Calculated properties

crystal & symmetry & case & functional & remark & result & experiment \\
\hline
CaZnO$_2$ & No. 160 & - & rigid-ion Morse (force field) & without LO-TO splitting & top optical phonon 633 cm-1 & - \\
InGaS$_2$ & - & sheet, on the lattice of InGaSe2 & DFT (PBE) & doubtful & ionization energy 6.13 eV & - \\
PbSnCl$_4$ & No. 166 & -2.4% biaxial strain in the (11-20) plane & MACE-MPA-0 (machine-learned potential) & - & energy relative to the unstrained cell 5.043 meV/atom; mean in-plane stress, positive in tension -1.232 GPa & - \\
Rh2O3(II)-type In$_2$O$_3$ & - & +1% biaxial strain in the (001) plane & r2SCAN meta-GGA & - & volume 12.6 Å³/atom & unstrained In2O3 (R-3c): volume = 12.61 Å³/atom (diffraction) \\